| Crystal | Space group | Case | Functional | Remark | Result | measured |
|---|---|---|---|---|---|---|
| (001)-oriented rock-salt NaF surface | - | t_film = 11.7 Å | HSE06@PBE | - | calculated lowest direct bandgap 7.684 eV | bulk NaF (Fm-3m): band gap = 11.5 eV |
| BaAl4 | I4/mmm | (100) surface, 6.8 Å film | GGA-PBE | - | mean density of states in a window of roughly ±0.2 eV centred on E_F 0.647 states/eV per atom | - |
| monoclinic SnGe2Si9 | Cm | - | r²SCAN | - | volume 21.6 Å³/atom | - |
| (110)-oriented rutile TiO2 surface | - | t_film = 16.2 Å | GGA-PBEsol | - | calculated band gap 1.67 eV | bulk TiO2 (rutile, P42/mnm): band gap = 3.0 eV |
| (100)-oriented monoclinic W3Mo2 surface | C2/m | t_film = 6.4 Å | r²SCAN | doubtful: it includes the strain energy of another functional's geometry | surface energy γ 3.80 J m-2 | - |
| (110)-oriented tetragonal CoRuAl2 surface | P4/mmm | t_film = 10.3 Å | PW91 | - | mean density of states in a window of roughly ±0.2 eV centred on E_F 0.791 states/eV per atom | - |
| Ga5AlP5As | Pm | - | GFN1-xTB (tight binding) | - | G_Hill 36.42 GPa; polycrystalline Young's modulus (Hill) 92.60 GPa | - |
| Zn2SeTe | R3m | - | GGA-PBEsol | - | lattice parameter a 4.136 Å; lattice parameter c 20.25 Å | - |
| (10-10)-oriented alpha-Ta2C surface | P-3m1 | t_film = 5.4 Å | r²SCAN | - | average nearest-neighbor distance ⟨d_NN⟩ 2.120 Å; slab thickness between the outermost nuclei 3.994 Å; shortest interatomic distance 2.088 Å | - |
| orthorhombic Pt2GeSi | Pmma | - | GGA-PBEsol | - | volume 15.0 Å³/atom | - |
| cubic GaB3P4 | P-43m | - | MACE-MPA-0 (machine-learned potential) | - | volume 13.5 Å³/atom | - |
| triclinic In2Al5PAs6 | P1 | neutral As vacancy (site 4 of 6), cell size N_atoms = 28 | r²SCAN | doubtful | cell spin magnetic moment 0.333 μB; largest local spin magnetic moment μ_spin 0.028 μB | - |
| IrPdSi2 | Pmn21 | - | PET-MAD-S 1.6 (machine-learned potential) | - | volume 14.4 Å³/atom | - |
| (010)-oriented monoclinic SrCa3O4 surface | C2/m | t_film = 3.4 Å | PBE+D3 | doubtful: it includes the strain energy of another functional's geometry | surface energy γ 1.32 J m-2 | - |
| Ge5S7Se3 | - | sheet | GGA-PBE | doubtful | conduction band minimum below the vacuum level 5.67 eV | - |
| Ge7Si3 | R3m | neutral Ge-on-Si antisite (site 2 of 3), 30-atom cell, Si-rich | PET-MAD-S 1.6 (machine-learned potential) | - | energy of formation -0.06 eV | - |
| CaMgF4 | P4/mmm | Bi substituting for Ca, 1 in 4 | GGA-PBE | - | cell spin magnetic moment 1 μB; largest local spin magnetic moment μ_spin 0.286 μB | - |
| Ta2WMo2 | Cm | (010) surface, 9.1 Å film | GGA-PBE | - | mean density of states in a window of roughly ±0.2 eV centred on E_F 0.870 states/eV per atom | - |
| (110)-oriented cubic PtNiSi surface | F-43m | t_film = 5.8 Å | GGA-PBEsol | - | surface energy γ 1.71 J m-2 | - |
| tetragonal TiCuAl4 | I-4m2 | neutral N interstitial defect, 24-atom supercell, elemental reference states | GGA-PBE | - | energy of formation -0.15 eV | - |
| (101)-oriented tetragonal LiMgN surface | P42/mmc | t_film = 8.6 Å | HSE06@PBE | - | calculated lowest direct bandgap 2.152 eV | bulk LiMgN (alloy, Fm-3m): band gap = 3.3 eV |
| (001)-oriented monoclinic FeMoSi2 surface | P21 | t_film = 9.4 Å | GGA-PBEsol | - | calculated band gap 0.00 eV | - |
| Ga6Te2SSe3 | - | sheet | r²SCAN | doubtful: it includes the strain energy of another functional's geometry | mixing energy relative to isostructural Ga2TeSe and Ga2SSe sheets -10.01 meV per atom | - |
| tetragonal LiAg | P4/mmm | - | revPBE | - | volume 16.6 Å³/atom | LiAg (Pm-3m): volume = 15.90 Å³/atom (diffraction) |